In experiments on LiIO3 (P63), the electronic permittivity is 3.61 (in the basal plane, measured optical dielectric tensor).
Q: What does r²SCAN give for lithium iodate (LiIO3) in P6_3, #173?
A: The position of the strongest Raman peak is 790 1/cm, the percentage contribution of the strongest mode to the total integrated Raman intensity is 29, the scattering efficiency per unit path length and solid angle of the strongest Raman peak is 560 ×10⁻⁹ per cm per sr, the Raman scattering efficiency dS/dΩ summed over all modes is 1900 ×10⁻⁹ per cm per sr and the average ion-clamped dielectric constant is 3.44.

Q: What does r²SCAN give for O4 Sc1 Y1 in Cm, #8?
A: The position of the strongest Raman peak is 921 1/cm, the percentage contribution of the strongest mode to the total integrated Raman intensity is 45, the scattering efficiency per unit path length and solid angle of the strongest Raman peak is 430 ×10⁻⁹ per cm per sr, the Raman scattering efficiency dS/dΩ summed over all modes is 960 ×10⁻⁹ per cm per sr and the average ion-clamped dielectric constant is 4.19.

Q: What does r²SCAN give for alpha-MoB2 in P6/mmm?
A: The position of the strongest Raman peak is 857 1/cm.

Q: What does r²SCAN give for Ga5 La3 O14 Pd1 in P321, #150?
A: The position of the strongest Raman peak is 549 1/cm, the percentage contribution of the strongest mode to the total integrated Raman intensity is 24, the scattering efficiency per unit path length and solid angle of the strongest Raman peak is 220 ×10⁻⁹ per cm per sr, the Raman scattering efficiency dS/dΩ summed over all modes is 930 ×10⁻⁹ per cm per sr and the average ion-clamped dielectric constant is 4.25.

Q: What does r²SCAN give for MgV2O6 in Amm2?
A: The position of the strongest Raman peak is 732 1/cm, the percentage contribution of the strongest mode to the total integrated Raman intensity is 25, the scattering efficiency per unit path length and solid angle of the strongest Raman peak is 210 ×10⁻⁹ per cm per sr, the Raman scattering efficiency dS/dΩ summed over all modes is 830 ×10⁻⁹ per cm per sr and the average ion-clamped dielectric constant is 3.38.

Task: estimate the r²SCAN result for Be1 Hg1 Se2 in I-42d, #122.
Answer: position of the strongest Raman peak 50 1/cm, percentage contribution of the strongest mode to the total integrated Raman intensity 51, scattering efficiency per unit path length and solid angle of the strongest Raman peak 6300 ×10⁻⁹ per cm per sr, Raman scattering efficiency dS/dΩ summed over all modes 12000 ×10⁻⁹ per cm per sr and average ion-clamped dielectric constant 7.88

Task: estimate the r²SCAN result for B12 H12 I1 K3 in R-3m, #166.
Answer: position of the strongest Raman peak 2606 1/cm, percentage contribution of the strongest mode to the total integrated Raman intensity 28, scattering efficiency per unit path length and solid angle of the strongest Raman peak 230 ×10⁻⁹ per cm per sr, Raman scattering efficiency dS/dΩ summed over all modes 820 ×10⁻⁹ per cm per sr and average ion-clamped dielectric constant 2.92

Task: estimate the r2SCAN+rVV10 and r2SCAN result for K2Se3 in Cmc21.
Answer: position of the strongest Raman peak 241 1/cm, percentage contribution of the strongest mode to the total integrated Raman intensity 38, scattering efficiency per unit path length and solid angle of the strongest Raman peak 31000 ×10⁻⁹ per cm per sr, Raman scattering efficiency dS/dΩ summed over all modes 82000 ×10⁻⁹ per cm per sr and average ion-clamped dielectric constant 5.76